SevenNet-0+D3(BJ) (machine-learned potential) run on ordered Ge0.5Si2.5N4 (space group #6), C_N center (site 1 of 8), 1 in every 24 substituted finished: substitution energy = 3.7 eV
PBE+rVV10L run on PdSe2 (space group Pa-3) finished: theoretical band gap = 0.0 eV; vs measured: PdSe2 (layered pentagonal, Pbca): band gap 0.5 eV (optical transmission and reflection)
PBEsol run on ScZn3(0001) (space group #194), 4.3 Å thick finished: theoretical band gap = 0.0 eV
r2SCAN run on GaBSb2 (space group R3m), neutral Sb vacancy (next to 3 B and 1 Ga), 28-atom cell finished: density of states within about 0.4 eV of the Fermi level = 0.159 states/eV per atom
HSE06+D3(BJ) run on Sr2ZnMoO6 (space group #87), Ta_Mo center, 1 in every 4 substituted (remark: doubtful) finished: net spin moment of the cell = 0.999 μB
LDA run on CrPI (space group #160), two-dimensional structure, 1-layer (remark: doubtful) finished: work function = 4.7 eV
PET-OMAD-S+D3(BJ) (machine-learned potential) run on Zn2SO (space group #115) finished: volume = 15 Å³/atom
PBE run on Ni2MnGa(100) (space group #139), 3.7 Å thick finished: density of states within about 0.2 eV of the Fermi level = 0.581 states/eV per atom, spin polarisation near the Fermi level = -9.16 %, largest spin moment on one atom = 3.831 μB
LDA run on TaNbC2 (space group R-3m), (11-20) surface, 4.7 Å film finished: work function = 4.4 eV
PET-MAD-S 1.6 (machine-learned potential) run on In3Ga2P3As2 (space group Imm2) finished: shear modulus (Hill average) = 34.86 GPa, Young's modulus (Hill average) = 88.73 GPa
PW91 run on MoGeSi(100) (space group #107), 11.4 Å thick finished: theoretical band gap = 0.0 eV
r2SCAN run on IrSb3 (space group Im-3), Ru substituting for Ir, 1 in 8 finished: lattice constant a = 9.328 Å, mean distance from the doped site to its 6 nearest neighbours = 2.611 Å, change in volume per atom = 0.006 %
MACE-MPA-0 (machine-learned potential) run on zincblende Si0.5Ge0.5, Sb_Si center, 1 in every 27 substituted finished: substitution energy = 0.3 eV
PBEsol run on InSb(110), 6.9 Å thick finished: electron affinity = 4.5 eV; vs measured: electron affinity 4.59 eV (single crystal, (110) face, photoelectric threshold minus gap)
PBEsol run on ordered ZnS0.75Te0.25 (space group #38) finished: shear modulus (Hill average) = 30.45 GPa, Young's modulus (Hill average) = 79.56 GPa, Poisson's ratio (Hill average) = 0.306, longitudinal speed of sound in a polycrystal = 4.803 km/s, transverse speed of sound in a polycrystal = 2.538 km/s, elastic Debye temperature = 304.7 K
PBEsol run on ZnAl3C3(11-20) (space group #160), 6.8 Å thick finished: work function = 4.9 eV